Computed values

Calculations on NdNi2Ga (space group Pnma) with DFT-PBE yield a unit cell dimension a of 7.324 angstrom, a b of 6.509 angstrom and a unit cell dimension c of 5.733 angstrom.
With DFT-PBEsol, we obtain for fluorite CeO2 (space group Fm-3m) (at 16 GPa) an atomic volume of 12 A^3/atom. In experiments on CeO2 (Fm-3m) at ambient pressure, the volume is 13.18 Å³/atom (298 K, diffraction).
With PBE+U, we obtain for CdZnO2 (space group P3m1) (under an applied pressure of 5 GPa) a lowest optical-branch frequency at the BZ center (negative for an imaginary mode) of 61.57 1/cm.
Calculations on GeZrO3 (space group Amm2) with HSE06@PBE yield a theoretical direct gap E_g,dir of 4.237 eV.
Calculations on CaZrC4 (space group P-1) ((001) plane strained biaxially by +3.6%, remaining dimensions unchanged) with DFT-PBEsol yield a theoretical E_gap of 0.0 eV.
With SevenNet-l3i5 (machine-learned potential), we obtain for CdZn3O4 (space group Amm2) a G_Hill of 26.17 GPa, a Hill Young's modulus E_H of 72.65 GPa, a Poisson's ratio (Hill) of 0.388, a longitudinal sound speed in the polycrystalline material of 5.110 km s⁻¹, a v_t (polycrystal) of 2.186 km s⁻¹ and a Debye temperature Θ_D from the average sound velocity of 304.3 K.
With DFT (LDA), we obtain for SnSi3Ge4 (space group Pmm2) (remark: without LO-TO splitting) an ω_max(Γ) of 404 1/cm.
With DFT-PBE, we obtain for Ge3C (space group P3m1) a bulk modulus K of 86 GPa.
With DFT-PBEsol, we obtain for ZnHgSeTe (space group Pmm2) ((001) plane strained biaxially by +4.5%, remaining dimensions unchanged) a theoretical E_gap of 0.0 eV.
With DFT (LDA), we obtain for Mg5HgS3Te3 (space group P3m1) a harmonic mean of the directional hole effective masses of 0.447 m₀.
Calculations on HfZrTi2O8 (space group P422) with hybrid DFT (HSE06) yield a theoretical E_gap of 4.6 eV.
Calculations on a two-dimensional (2D) nanosheet of GeBi2Te4 with PET-OMat-S (machine-learned potential) yield an in-plane ⟨Y_2D⟩ of 63.28 N/m.
With rev-vdW-DF2, we obtain for SnSeTe (space group P3m1) (lattice parameters set to PtSeTe values) an average nearest-neighbor distance of 2.761 angstrom and a ⟨d_NN⟩ (Sn site, 6-fold coordination) of 2.780 angstrom.
Calculations on Cd2SnSe2Te (space group Imm2) with DFT-PBE yield an electronic DOS in a window of about ±0.2 eV centered on the Fermi energy of 0.218 states/eV per atom.
Calculations on inverse spinel MgGa2O4 (space group Imma) ([001] axis strained uniaxially by +0.75%) with DFT-PBEsol yield a unit cell dimension a of 5.810 angstrom, a b of 5.902 angstrom, a unit cell dimension c of 8.320 angstrom, a ρ of 5.302 g/cm3, an average nearest-neighbor distance of 1.914 angstrom and a shortest bond length from Mg to its first coordination sphere of 2.036 angstrom. Experimentally, unstrained MgGa2O4 (spinel, Fd-3m) has a density of 5.298 g/cm³ (X-ray density).
Calculations on Ir2Pt2GeSi3 (space group Pm) with SevenNet-0 (machine-learned potential) yield an atomic volume of 16 A^3/atom.
With revPBE, we obtain for Ta3NbC4 (space group Fmmm) an electronic DOS in a window of about ±0.4 eV centered on the Fermi energy of 0.315 states/eV per atom.
Calculations on Si2CGe (space group Cm) (+1.2% (010) biaxial strain) with DFT-PBEsol yield an electronic DOS in a window of about ±0.4 eV centered on the Fermi energy of 0.214 states/eV per atom and a mean biaxial stress (tension positive) of 1.913 GPa.
With MACE-MPA-0 (machine-learned potential), we obtain for ScPb2TaSe6 (space group Fm-3m) an atomic volume of 27 A^3/atom.
Calculations on a two-dimensional (2D) nanosheet of In2Te3 with hybrid DFT (HSE06) (remark: doubtful: this k-mesh is coarse for a metal) yield a work function of 5.7 eV.
With EAM (force field), we obtain for NiAl (space group C2/m) (-2% biaxial strain in the (010) plane) an atomic volume of 12 A^3/atom. Experiment gives unstrained NiAl (Pm-3m) a volume of 11.96 Å³/atom (diffraction).
Calculations on GeSc2Te4 (space group I-4m2) with SevenNet-0 (machine-learned potential) yield a ΔE_f of -0.9 eV/atom.
With DFT-PBE, we obtain for Re3Ga (space group Cmcm) (under an applied pressure of 6 GPa) a unit cell dimension a of 2.814 angstrom, a b of 11.30 angstrom, a unit cell dimension c of 7.430 angstrom, a ρ of 17.67 g/cm3, an average nearest-neighbor distance of 2.624 angstrom and a ⟨d_NN⟩ (Ga site, 6-fold coordination) of 2.637 angstrom.
Calculations on TaSi2 (space group P6_222) (lattice parameters set to TaGe2 values) with LDA (VWN) yield an electronic DOS in a window of about ±0.2 eV centered on the Fermi energy of 0.391 states/eV per atom.
Calculations on TiO2(B) (space group C2/m) with Buckingham (force field) yield a relative energy vs. the Pnma polymorph of -189.5 meV/atom.
With optB88-vdW, we obtain for Li3NbS4 (space group P-43m) a lowest optical-branch frequency at the BZ center (negative for an imaginary mode) of 96.38 1/cm.
Calculations on MnTiPSb (space group P3m1) (under an applied pressure of 2 GPa) with DFT-PBE yield a net spin moment of 0.7 μB per atom.
Calculations on MgCdTe2 (space group R3m) with BLYP (remark: without LO-TO splitting) yield an ω_max(Γ) of 236 1/cm.
With DFT-PBEsol, we obtain for PdPtSi2 (space group P2_1/m) ([010] axis strained uniaxially by -1.5%) an elastic strain energy of 1.255 meV/atom and a tension-positive uniaxial stress of -1.570 GPa.
With PBE0@PBE, we obtain for Lu2Ge2O5 (space group P-3m1) (under an applied pressure of 2 GPa) a theoretical direct gap E_g,dir of 2.466 eV.
With PBE+D3, we obtain for monoclinic In2Ge2O7 ([001] axis strained uniaxially by -2.4%) a harmonic mean of the directional hole effective masses of 1.228 m₀.
Calculations on Zr2MnCoSe2 (space group R3m) with MACE-MPA-0 (machine-learned potential) yield a ΔE_f of -0.4 eV/atom.